β-lead dioxide, (001)-oriented surface, slab thickness = 5.1 Å
functional: optPBE-vdW
remark: doubtful: it includes the strain energy of another functional's geometry
surface energy σ: 1.29 J m-2

yttrium tantalate (I41md), (110)-oriented surface, slab thickness = 7.3 Å
functional: r2SCAN
surface energy σ: 1.03 J m-2

Co1 Ga1 Y1 (P-62m), (10-10)-oriented surface, slab thickness = 17.9 Å
functional: BLYP
N(E) within ~0.2 eV of EF: 0.823 states/eV per atom

Lu1 O4 Y1, thin (010)-oriented layer, around 7 Å in thickness, indices relative to the ordered structure's axes, outermost Lu exchanged for Sc
functional: r2SCAN
ionization energy: 4.56 eV

germanium telluride (P21)
functional: MACE-MPA-0+D3(BJ) (machine-learned potential)
Poisson's ratio (Hill): 0.271
observed: GeTe (R3m): Poisson's ratio = 0.27 (resonant ultrasound spectroscopy at room temperature)

Ga1 Mg1 Ni1 Ru1 (F-43m)
functional: PBEsol
remark: without LO-TO splitting
highest optical phonon frequency at Γ: 338 cm⁻¹

Fe1 Mn2 Mo1 O6 (R3), nitrogen replacing oxygen (site 1 of 2), substituted fraction x = 1/24
functional: r2SCAN
remark: doubtful: the cell isn't fully relaxed
N(E) within ~0.4 eV of EF: 0.328 states/eV per atom
DOS spin polarization near EF: -39.70 %
total spin magnetic moment of the cell: 47 Bohr magnetons
maximum spin magnetic moment on a single atom: 4.135 Bohr magnetons

Ag1 Hf5 Sn3 (P63/mcm)
functional: PBEsol
N(E) within ~0.4 eV of EF: 0.683 states/eV per atom

rock-salt tin telluride, bismuth replacing tellurium, substituted fraction x = 1/16
functional: HSE06
remark: doubtful: it includes the strain energy of another functional's geometry
substitution energy: 0.90 eV

Bi1 Li4 Rb2 Sb1 (Pmm2), neutral missing rubidium atom (site 2 of 2), relative to the pure elements, supercell of 32 atoms
functional: HSE06
remark: doubtful: it includes the strain energy of another functional's geometry
E_f: 1.88 eV

Al6 Cu3 Sr2 (P-62m)
functional: r²SCAN+D3(BJ)-ATM
remark: doubtful
N(E) within ~0.4 eV of EF: 0.382 states/eV per atom

hexagonal InGaO3 (P63/mmc)
functional: GW (G₀W₀@r²SCAN)
calculated widest DOS gap near the Fermi level EF: 3.288 eV
calculated HOMO-LUMO gap: 3.288 eV
observed: InGaO3 (β-Ga2O3 type, C2/m): band gap = 3.3 eV (approximate)

ordered Sn0.25Ge0.25Si0.5O2 (P1)
functional: r2SCAN
average volume per atom: 15.6 Å3/atom

Ta5 Ti1 W6 (C2/m), neutral missing tantalum atom (site 2 of 3), 24-site supercell
functional: GAM
N(E) within ~0.4 eV of EF: 1.020 states/eV per atom

ordered Sr0.7Ca0.3 (C2/m)
functional: r2SCAN
unit-cell parameter a: 21.44 angstrom
lattice parameter b: 5.899 angstrom
unit cell dimension c: 8.437 angstrom
interaxial angle β in the conventional cell: 101.1 °

hexagonal Sb2Te (P-3m1)
functional: SOGGA
N(E) within ~0.4 eV of EF: 0.167 states/eV per atom

HfTi2Co2Li3 (Ama2)
functional: OFR2
N(E) within ~0.4 eV of EF: 0.755 states/eV per atom

Nb5W2Mo5 (C2/m)
functional: r2SCAN
unit-cell parameter a: 9.642 angstrom
lattice parameter b: 4.524 angstrom
unit cell dimension c: 9.667 angstrom

V2GeO6 (C2/m), (100) surface, 6.9 Å film
functional: PBEsol
N(E) within ~0.2 eV of EF: 0.485 states/eV per atom
DOS spin polarization near EF: 99.88 %
maximum spin magnetic moment on a single atom: 0.821 Bohr magnetons

Hf2 N5 Ti2 V1 (R-3m), neutral antisite hafnium on the titanium sublattice, relative to the pure elements, supercell of 40 atoms
functional: PBEsol
E_f: -0.08 eV

Rb2TeO2F4 (I4/m), (101) surface, 10.2 Å film
functional: r2SCAN
surface energy σ: 0.12 J m-2

Al5 As1 In1 N5 (P3m1), lead replacing indium, substituted fraction x = 1/4
functional: HSE06
substitution energy: 1.20 eV

MgZn2Te3 (Cmc21), (110) surface, 12.8 Å film
functional: HISS
ionization energy: 6.27 eV

cooperite (platinum(II) sulfide), tin replacing sulfur, substituted fraction x = 1/16
functional: vdW-DF-cx
remark: doubtful: it includes the strain energy of another functional's geometry
substitution energy: 3.26 eV